Benchmark for YbCu4Cd (F-43m)

### Volume
| source | value | notes |
|---|---|---|
| r2SCAN meta-GGA | 15.1 Å³/atom | calculated |
| measured | 15.11 Å³/atom | diffraction |

### Lattice constant a
| source | value | notes |
|---|---|---|
| r2SCAN meta-GGA | 7.131 Å | calculated |
| measured | 7.135 Å | powder XRD |
| measured | 7.131 Å | diffraction |